Simulation summary

Cu$_{2}$HgSnS$_{2}$Se$_{2}$ (space group P1), at 1 GPa / r2SCAN / atomic volume 23 Å³ per atom
MnZnF4 (space group C2/c) / SOGGA11 (remark: doubtful: it includes the strain energy of another functional's geometry) / energy per atom referenced to the P$\bar{1}$ structure 73.09 meV/atom
LiF$_{2}$H (space group R$\bar{3}$m) / GW (G₀W₀@PBE) / computed electronic band gap 12.7 eV
TaFeRh$_{6}$ (space group P4/mmm) / SevenNet-l3i5 (machine-learned potential) / atomic volume 14 Å³ per atom
cubic perovskite strontium ferrate(IV) (space group Pm$\bar{3}$m), +2% biaxial strain in the (111) plane, other dimensions held / PBEsol / density of states N(E) averaged over approximately E$_{F}$ ± 0.2 eV 0.229 states/eV per atom / spin polarization ratio near the Fermi energy -27.47 % / maximum spin magnetic moment on a single atom 2.817 μ_B / energy relative to the unstrained structure 10.61 meV/atom / mean in-plane normal stress in the tension-positive convention 7.821 GPa; vs experiment: SrFeO3 (Pm-3m): ordered moment = 2.96 μB (for Fe, at 2 K, by neutron diffraction, on a single crystal)
La$_{2}$Ti$_{2}$O$_{5}$Se$_{2}$ (space group I4/mmm) / MACE-MPA-0+D3(BJ) (machine-learned potential) / G$_{VRH}$ 54.17 GPa / Young's modulus (Voigt–Reuss–Hill average) 141.0 GPa / stiffness matrix element C11 193.9 GPa / stiffness matrix element C12 77.47 GPa / stiffness matrix element C13 81.98 GPa / stiffness matrix element C33 194.9 GPa
CsAgBr$_{2}$Cl (space group I4/mmm) / r2SCAN / real part of the complex refractive index at 589 nm 1.003 / absorption index k at 589 nm 1.117 / real part of the complex refractive index at 193 nm 1.998 / absorption index k at 193 nm 0.356
KHgCl$_{3}$ (space group Pm$\bar{3}$m) / r2SCAN / VRH Poisson's ratio 0.357 / longitudinal acoustic velocity (polycrystalline average) 3.513 km s⁻¹ / isotropic aggregate V$_{S}$ 1.657 km s⁻¹ / Debye temperature from elastic constants 180.2 K
C18H10Br2N2O4 (space group P21/c), at 2 GPa / r2SCAN+rVV10 / atomic volume 10 Å³ per atom; vs experiment: C18H10Br2N2O4 (P21/c) at ambient pressure: volume = 11.16 Å³/atom (300 K, diffraction)
Ba$_{2}$IrScO$_{6}$ (space group P4/mmm), P4/mmm order with 67% unlike pairs / TM (remark: doubtful: it includes the strain energy of another functional's geometry) / total energy with respect to the Fm$\bar{3}$m-ordered phase 64.27 meV/atom
MnFe$_{2}$Co$_{4}$Pd$_{2}$ (space group P3m1) / HSE06 / computed electronic band gap 0.0 eV
YAlN$_{2}$ (space group C2/m), on the lattice of YScN2 / r2SCAN / mean distance to the closest neighbouring atom 2.167 angstrom / average Al-site bond length (6 nearest neighbors) 2.283 angstrom
NiPt$_{2}$ (space group Cmmm) / PBEsol / E$_{f}$ -0.1 eV/atom
NaCa$_{3}$Ta$_{4}$N$_{8}$ (space group R$\bar{3}$m), +0.75% uniaxial strain along [11-20] / PET-OMat-S (machine-learned potential) / energy relative to the unstrained structure 0.727 meV/atom / stress along the uniaxial loading direction (positive for tension) 2.542 GPa
C$_{12}$H$_{24}$MnN$_{6}$O$_{2}$S$_{4}$ (space group P2$_{1}$/c), at 4 GPa / rVV10 (remark: doubtful: the cell isn't fully relaxed) / lowest q = 0 optical phonon frequency ν$_{opt}$ (minus sign if imaginary) 32.95 cm⁻¹
ordered ZnSe0.25S0.25Te0.5 (space group #40) / Stillinger-Weber (force field) / isotropic aggregate V$_{S}$ 2.546 km s⁻¹ / Debye temperature from elastic constants 290.9 K
Ba$_{4}$Pt$_{2}$AuZn (space group P$\bar{6}$m2), +1.6% biaxial strain in the (11-20) plane / HSE06 / atomic volume 41 Å³ per atom
W$_{3}$TaSe$_{8}$ (space group P$\bar{6}$m2) / HSE06+D3(BJ) (remark: doubtful: it includes the strain energy of another functional's geometry) / E$_{f}$ -0.7 eV/atom
Zr$_{2}$Ta$_{3}$NbN$_{2}$ (space group P4mm), -0.8% biaxial strain in the (001) plane / PBEsol+SOC / density of states N(E) averaged over approximately E$_{F}$ ± 0.2 eV 0.644 states/eV per atom
Si3As4 (space group P-43m), -4.5% uniaxial strain along [111] / r2SCAN / atomic volume 21 Å³ per atom
La$_{3}$Au$_{2}$ (space group I4/mmm) / LDA (remark: doubtful: it includes the strain energy of another functional's geometry) / E$_{f}$ -0.6 eV/atom
SnBiTe3 (space group R-3) / LDA (remark: doubtful: it includes the strain energy of another functional's geometry) / E$_{f}$ -0.1 eV/atom
CaCoS$_{2}$O$_{8}$ (space group C2/m), -0.5% uniaxial strain along [100] / HSE06 / computed electronic band gap 5.0 eV
Hf$_{6}$SnBi$_{2}$ (space group P$\bar{6}$2m), P-62m order with 42% unlike pairs / PBEsol / E$_{f}$ -0.2 eV/atom
NbFeAs (space group P$\bar{6}$2m) / r2SCAN (remark: not the ground state; doubtful: it relaxed to a cell whose proportions differ from the given one's by over 8%) / longitudinal acoustic velocity (polycrystalline average) 5.829 km s⁻¹ / isotropic aggregate V$_{S}$ 3.028 km s⁻¹ / Debye temperature from elastic constants 413.3 K
Cs2LuScSe4 (space group R-3m) / vdW-DF-cx / conduction-band effective mass 0.62 m_e
CdHgZn$_{2}$Te$_{4}$ (space group Aem2), Cm order with 62% unlike pairs / PBEsol / E$_{f}$ -0.3 eV/atom
trimanganese silicide (space group Pm$\bar{3}$n), at 6 GPa / LDA / total magnetic moment per atom 0.3 μB per atom
Ga$_{6}$AsSb$_{5}$ (space group R3) / PET-OMAD-S (machine-learned potential) / G$_{VRH}$ 28.29 GPa / Young's modulus (Voigt–Reuss–Hill average) 71.41 GPa / stiffness matrix element C11 90.68 GPa / stiffness matrix element C12 35.67 GPa / stiffness matrix element C13 22.39 GPa / stiffness matrix element C33 107.8 GPa
Na$_{2}$Sc$_{2}$As$_{2}$O (space group I4/mmm), +1.2% uniaxial strain along [001] / r2SCAN / cell parameter a 4.293 angstrom / c 15.30 angstrom / mass density 3.553 g cm⁻³ / mean distance to the closest neighbouring atom 2.517 angstrom / shortest Sc–X distance (X in the first shell) 2.147 angstrom / d$_{max}$ from Sc to its first coordination shell 2.147 angstrom
Bi2K2RbFr3 (space group P3m1) / r2SCAN (remark: doubtful: the gap is so narrow that the bands may be crossed or inverted) / computed direct band gap 0.201 eV
La2NiO4 (space group Cmce) / HSE06 / total magnetic moment per atom 0.3 μB per atom